Calculated properties

hexagonal Sr2Pd3Ag in P6_3/mmc; r²SCAN; energy of formation -0.55 eV per atom
Pt3Cd2Zn in P4/mmm; r²SCAN; energy of formation -0.48 eV per atom
rhombohedral Ac2PI in R-3m; LDA; energy of formation -1.39 eV per atom
Mg6AuSb2 in P63/mcm; r²SCAN; energy of formation -0.04 eV per atom
cubic Sc2IrPd in Fm-3m; PBEsol; energy of formation -0.98 eV per atom
Sr2(CO3)(SeO3) in Pm; PBEsol; energy of formation -2.15 eV per atom
MgRh2In in Fm-3m; r²SCAN; energy of formation -0.60 eV per atom
tetragonal PtHg2 in P4/mmm; r²SCAN; energy of formation -0.11 eV per atom [experimental value: formation enthalpy -44.4 kJ/mol, or -0.1534 eV/atom (quoted)]
orthorhombic SrMgPt in Pnma; r²SCAN; energy of formation -0.79 eV per atom
AgYS2 in R-3m; r²SCAN; energy of formation -1.53 eV per atom
cubic CaTaN2 in Fd-3m; r²SCAN; energy of formation -1.42 eV per atom [experimental value: CaTaN2 (R-3m): formation enthalpy -1.668 eV/atom (powder, high-temperature oxide melt drop solution calorimetry)]
orthorhombic Sr2CdSb2 in Cmc2_1; HSE06; energy of formation -0.98 eV per atom
tetragonal Na2SrSbH in I4/mcm; r²SCAN+rVV10; energy of formation -0.72 eV per atom
cubic BaTaO3 in Pm-3m; r²SCAN; energy of formation -3.14 eV per atom
Mn2FeB4 in Immm; r²SCAN; energy of formation -0.28 eV per atom
hexagonal KAlSi in P6_3/mmc; r²SCAN+rVV10; energy of formation -0.10 eV per atom
rhombohedral Y6UO12 in R-3; r²SCAN; energy of formation -3.83 eV per atom
Li2AuI3 in P-421m; r²SCAN+rVV10; energy of formation -0.90 eV per atom
tetragonal Na9Li16Lu6Ir5 in P4/mmm; r²SCAN; energy of formation -0.28 eV per atom
BaBiI in P4/nmm; r²SCAN; energy of formation -1.48 eV per atom
Ca2TiSi3O10 in P-1; r²SCAN; energy of formation -3.23 eV per atom
NaInGe2O6 pyroxene; r²SCAN; energy of formation -1.91 eV per atom
GdZrIr2H4 in Amm2; r²SCAN; energy of formation -0.65 eV per atom
monoclinic Ba3In2P4 in C2/c; r²SCAN+rVV10; energy of formation -1.03 eV per atom
monoclinic GaSe (gallium selenide) in C2/m; r²SCAN+rVV10; energy of formation -0.64 eV per atom [experimental value: GaSe (phase not stated): formation enthalpy -38 kcal/mol (298 K)]
hexagonal Ti3Mo2Si3C in P6_3/mcm; r²SCAN; energy of formation -0.76 eV per atom
triclinic Tl3SbTe3 in P1; r²SCAN+rVV10; energy of formation -0.25 eV per atom
hexagonal Cs3Na2LiSb2 in P6_3/mmc; r²SCAN; energy of formation -0.57 eV per atom
Sb16O21 in P-43m, no spin; r²SCAN; energy of formation -1.30 eV per atom
orthorhombic ErSc3O6 in I2_12_12_1, treated as non-magnetic; r²SCAN; energy of formation -3.88 eV per atom
Li5Sn2 in R-3m; r²SCAN; energy of formation -0.44 eV per atom [experimental value: formation enthalpy -282 kJ/mol (δ)]
trigonal BaGaPbH in P3m1; r²SCAN+rVV10; energy of formation -0.57 eV per atom